DFT results

high-pressure orthorhombic iron tetraphosphide by BLYP -> effective mass of electrons 0.59 m0
lead nickel fluoride Pb₂NiF₆ [P3̄m1] by PBEsol+U -> bulk modulus K 100 GPa
W-Mn compound WMn₂ [Fd3̄m] by WC (remark: doubtful: it includes the strain energy of another functional's geometry) -> formation enthalpy -0.11 eV atom⁻¹
niobium mononitride [Cmcm], keeping the MoN lattice by PBEsol+DMFT -> maximum PM-phase persistent d-shell moment 0.065 μ_B, highest instantaneous on-site magnetic moment of the d electrons 1.584 μ_B, mass enhancement m*/m 1.097
CaTaNO₂ [I4/mcm] by LAK -> V/N 12.4 A^3/atom
In₂CN₂O₂ [P6₃/mmc] by SCAN -> V/N 12.5 A^3/atom
calcium aluminum telluride CaAl₂Te₄ [I422] by r2SCAN -> bulk modulus K 29 GPa
Fe-Co-Ga compound Fe₅Co₆Ga [Cmmm], applied [001]–[010] shear of +2.25% by HSE06 -> computed VBM–CBM gap 0.00 eV
tungsten diarsenide [Pa3̄] by PET-MAD-S 1.6 (machine-learned potential) -> lowest ω_opt(Γ) (< 0 if imaginary) -124.4 cm^-1
potassium zinc chloride KZnCl₃ [Pm3̄m] by PBEsol -> polycrystalline shear modulus in the Voigt-Reuss-Hill approximation 20.01 GPa, Hill Young's modulus EH 51.74 GPa, single-crystal elastic constant C11 67.97 GPa, single-crystal elastic constant C12 28.45 GPa, single-crystal elastic constant C44 20.18 GPa
barium scandium aluminum oxide BaScAlO₄ [Imma] by vdW-DF-C09 (remark: doubtful: it includes the strain energy of another functional's geometry) -> formation enthalpy -3.29 eV atom⁻¹
niobium oxide diiodide [C2/m] by HSE06+D3 -> density 5.508 g/cc, mean NN distance 2.371 Å, lattice parameter a 15.74 Å, b-axis lattice constant 3.847 Å, cell parameter along the c axis 7.490 Å, conventional unit-cell parameter β 105.3 °
C₈H₂₈F₆N₂O₄V₂ [P1̄], pressure: 0.5 GPa by r2SCAN+D3(BJ) -> lattice parameter a 6.857 Å, b-axis lattice constant 7.938 Å, cell parameter along the c axis 8.803 Å, density 1.726 g/cc, mean NN distance 1.208 Å, distance from hydrogen to the closest atom in its first coordination shell 0.985 Å [lab value: C8H28F6N2O4V2 (P-1): a = 7.012, b = 8.119, c = 9.047 Å (single crystal, single-crystal X-ray diffraction, on the paper's own axes)]
yttrium pentaphosphide [P2₁/m], +2% axial strain in the [100] direction by M06-2X -> computed VBM–CBM gap 2.73 eV
Zr₃GeO₈ [I4̄2m], +1.6% axial strain in the [001] direction by HSE06 -> average transverse strain -0.304 %
gallium aluminum antimonide GaAlSb₂ [Cm] by MACE-MPA-0 (machine-learned potential) (remark: without LO-TO splitting) -> maximum zone-center phonon frequency (no LO-TO splitting) 288 cm^-1
Sn₄Si₇C [Pm] by optB88-vdW -> DOS within ~0.4 eV of EF 0.139 states/eV per atom
BaLi₂GeS₄ [I4̄] by LDA -> computed VBM–CBM gap 2.13 eV [lab value: BaLi2GeS4 (tetragonal, I-42m): band gap = 3.66 eV]
Cu-Nb compound CuNb [Pm3̄m] by SevenNet-l3i5 (machine-learned potential) (remark: without LO-TO splitting) -> maximum zone-center phonon frequency (no LO-TO splitting) 150 cm^-1
Ni2CoAl3 [Cmmm] by WC -> DOS within ~0.2 eV of EF 0.576 states/eV per atom
C₆H₈FNSe₂ [P4₁] by rVV10 (remark: without LO-TO splitting) -> maximum zone-center phonon frequency (no LO-TO splitting) 3283 cm^-1
V-Hg-Ag compound VHg₅Ag₂ [I4/mmm] by HSE06 -> DOS within ~0.2 eV of EF 0.271 states/eV per atom, spin polarization around the Fermi energy -12.06 %, largest local spin magnetic moment μ_spin 3.185 μ_B
vanadium monoselenide [Cmcm], +1.5% axial strain in the [010] direction by MACE-MPA-0 (machine-learned potential) (remark: doubtful: it relaxed to a cell whose proportions differ from the given one's by over 8%) -> ΔE vs. the undeformed cell 0.204 meV atom⁻¹, uniaxial stress (tension positive) 0.277 GPa
carbon dioxide [P4₂/mnm] by LDA -> V/N 11.4 A^3/atom [lab value: CO2 (Pa-3): volume = 14.82 Å³/atom (150 K, diffraction)]